DFT results

PBE+D3(BJ) gives a two-dimensional (2D) nanosheet of monoclinic Sn2GeSe6 (space group No. 12) (2 ML) a cleavage energy of 0.38 J/m².
In experiments on Ag2O (Pn-3m), the optical gap is 1.34 eV (roughly, from a Tauc plot that assumes an indirect gap, at an unstated temperature, by diffuse reflectance, on a powder). DFT-LDA predicts that cubic Ag2O (space group Pn-3m) has a calculated VBM–CBM gap of 0.00 eV.
DFT (PBE) gives monoclinic W3GeSi5 (space group No. 8) a calculated VBM–CBM gap of 0.00 eV.
r2SCAN meta-GGA gives orthorhombic BaBiO2Cl (space group No. 63) an E_f of -2.24 eV/atom.
HSE03 predicts that tetragonal Sc4InN5(110) surface (space group No. 139) (t_film = 9.1 Å) has a calculated VBM–CBM gap of 1.75 eV.
DFT-LDA gives SnGeO4 (space group P21/m) an E_f of -1.79 eV/atom.
SCAN predicts that N_O in t-ZrO2 (1 of 16 replaced) has a total magnetic moment per cell of 1 μB and a maximum site-projected spin moment of 0.497 μB.
DFT-LDA gives triclinic CsZnBAsPO8 (space group No. 1) a volume per atom of 14.1 A^3/atom.
DFT-LDA predicts that the (010) surface of CrAs (space group Pnma) (7.2 Å film) has a net magnetic moment μ of 1.38 μB/atom.
DFT (PBEsol) predicts that a (001) thin film of Li2AgSn2 (approximately 10 Å thick, indexed in the ordered unit cell, with Cd on the outermost Li sites) has a calculated VBM–CBM gap of 0.00 eV.
DFT (PBEsol) gives tetragonal MgCdSi2As4 (space group No. 82) a hole effective mass (harmonic mean over directions) of 0.196 m₀, a Voigt–Reuss–Hill shear modulus of 29.70 GPa, an aggregate Young's modulus Y (VRH) of 77.37 GPa, a highest Gamma-point phonon wavenumber of the calculated cell of 387.1 cm^-1, a ΔE_mix vs. I-42d CdSiAs2 and I-42d MgSiAs2 of -1.122 meV per atom and a Poisson's ratio (Voigt–Reuss–Hill average) of 0.303.
r2SCAN+SOC predicts that a (0001) thin film of Ag (~7 Å thick, outermost Ag replaced by Pd) has an electronic density of states near the Fermi level (within about 0.2 eV) of 0.723 states/eV per atom.